{"compound": "PrNiGe", "space_group": "P63/mmc", "method": "PET-OMat-S (machine-learned potential)", "remark": "doubtful: it relaxed to a cell whose proportions differ from the given one's by over 8%", "modulus of rigidity (Hill average) [GPa]": 27.33, "VRH Young's modulus [GPa]": 74.14, "elastic constant C11 [GPa]": 136.4, "elastic constant C12 [GPa]": 93.44, "elastic constant C13 [GPa]": 60.67, "elastic constant C33 [GPa]": 99.17}
{"compound": "TaNbNiAl", "space_group": "F-43m", "system": "on the lattice of TaMoNiAl", "method": "r²SCAN", "electronic density of states near the Fermi level (within about 0.2 eV) [states/eV per atom]": 1.321, "Fermi-surface average of v_F [10⁵ m/s]": 2.315, "modulus of rigidity (Hill average) [GPa]": 33.90, "VRH Young's modulus [GPa]": 96.23, "elastic constant C11 [GPa]": 240.6, "elastic constant C12 [GPa]": 177.7}
{"compound": "Sc4AgZn2In", "space_group": "R-3m", "method": "PET-OMat-S (machine-learned potential)", "modulus of rigidity (Hill average) [GPa]": 31.78, "VRH Young's modulus [GPa]": 83.11, "elastic constant C11 [GPa]": 131.4, "elastic constant C12 [GPa]": 51.04, "elastic constant C13 [GPa]": 34.81, "elastic constant C33 [GPa]": 143.7}
{"compound": "Cs2CuRhF6", "space_group": "Fm-3m", "method": "r²SCAN", "threshold energy for strong absorption (10 per micrometer) [eV]": 1.078, "spectral reflectance at 589 nm [%]": 59.41, "real refractive index (589 nm)": 0.342}
{"compound": "Li2CsAsI6", "space_group": "R-3", "method": "GGA-PBEsol", "remark": "without LO-TO splitting", "maximum zone-center phonon frequency (no LO-TO splitting) [cm⁻¹]": 261}
{"compound": "ScNi3Ga2", "space_group": "P63/mmc", "system": "-3% strain along the [0001] axis, no transverse cell relaxation", "method": "r²SCAN", "electronic density of states near the Fermi level (within about 0.4 eV) [states/eV per atom]": 0.455, "total energy per atom referenced to zero strain [meV atom⁻¹]": 8.164, "uniaxial normal stress (compression negative) [GPa]": -6.872}
{"compound": "Pb3SnBeTe5", "space_group": "R3m", "method": "GGA-PBEsol", "calculated E_g [eV]": 0.00}
{"compound": "GaAlBSb3", "space_group": "Cm", "method": "HSE", "calculated E_g [eV]": 0.66}
{"compound": "Ru3CoAl4", "space_group": "I4/mmm", "system": "under biaxial strain of +1.5% in the (110) plane, other dimensions fixed", "method": "GGA-PBEsol", "electronic density of states near the Fermi level (within about 0.2 eV) [states/eV per atom]": 0.697, "total energy per atom referenced to zero strain [meV atom⁻¹]": 8.178, "average of the two in-plane principal stresses (tension taken as positive) [GPa]": 6.807}
{"compound": "InMnI3", "space_group": "C2/m", "method": "GGA-PBEsol", "calculated E_g [eV]": 1.21}
{"compound": "Al2B4N3As3", "space_group": "Amm2", "system": "on the lattice of Ga2B4N3As3", "method": "r²SCAN+D3(BJ)", "mean nearest-neighbor separation [Å]": 1.706, "mean first-shell distance at the Al site [Å]": 1.791}
{"compound": "zinc fluorotitanate (ZnTiF6)", "space_group": "Fm-3m", "method": "vdW-DF2", "modulus of rigidity (Hill average) [GPa]": 30.76, "VRH Young's modulus [GPa]": 82.01, "elastic constant C11 [GPa]": 167.5, "elastic constant C12 [GPa]": 38.89, "elastic constant C44 [GPa]": 17.85}
{"compound": "Ti3Sn", "space_group": "Pmmn", "system": "under uniaxial strain of +1% in the [001] direction", "method": "r²SCAN", "cell volume per atom [A^3/atom]": 18.0}
{"compound": "UFe3B2", "space_group": "P6/mmm", "system": "(0001) plane strained biaxially by +3%", "method": "SCAN+rVV10", "cell volume per atom [A^3/atom]": 10.7, "lab value": "unstrained UFe3B2 (P6/mmm): volume = 11.04 Å³/atom (diffraction)"}
{"compound": "ordered In0.5Al1.5S0.5Te2.5", "space_group": "Cm", "system": "at p = 3 GPa", "method": "r²SCAN+rVV10", "longest In–neighbour distance in the first coordination sphere [Å]": 2.897, "relative volume change [%]": -9.390}
{"compound": "MgHg2STe2", "space_group": "Cm", "system": "at p = 1.5 GPa", "method": "RS-DDH", "calculated E_g [eV]": 0.85}
{"compound": "In3Al2P2N2As", "space_group": "Pm", "method": "GGA-PBEsol", "calculated E_g [eV]": 0.00}
{"compound": "ordered PbCdS1.5Se0.5", "space_group": "Pmm2", "method": "SCAN", "formation energy from the elements [eV atom⁻¹]": -0.51}
{"compound": "MgIr2N6", "space_group": "Cmmm", "system": "on the lattice of MgIr2O6", "method": "MS1", "electronic density of states near the Fermi level (within about 0.4 eV) [states/eV per atom]": 0.510}
{"compound": "Rh4Ru", "space_group": "R-3m", "method": "HSEsol", "electronic density of states near the Fermi level (within about 0.2 eV) [states/eV per atom]": 0.879}
{"compound": "C7H11NO4", "space_group": "P21", "system": "at p = 2 GPa", "method": "r²SCAN+D3(BJ)", "a [Å]": 4.403, "b-axis lattice constant [Å]": 14.34, "length of lattice vector c [Å]": 5.273, "theoretical density [g/cm^3]": 1.742, "mean nearest-neighbor separation [Å]": 1.085, "distance from nitrogen to the closest atom in its first coordination shell [Å]": 1.330}
{"compound": "Cu2HgGeSe2Te2", "space_group": "Amm2", "system": "under uniaxial strain of +1.2% in the [100] direction", "method": "GAM", "cell volume per atom [A^3/atom]": 28.9}
{"compound": "VNiGe", "space_group": "P-62m", "method": "SevenNet-l3i5 (machine-learned potential)", "cell volume per atom [A^3/atom]": 13.1}
{"compound": "Sc2HfIn", "space_group": "P4/mmm", "method": "HSE", "elastic constant C13 [GPa]": 69.25, "elastic constant C33 [GPa]": 90.82, "elastic constant C44 [GPa]": 85.80, "ν_VRH": 0.250, "polycrystalline longitudinal sound velocity [km s⁻¹]": 4.504, "aggregate shear-wave velocity V_S [km s⁻¹]": 2.599}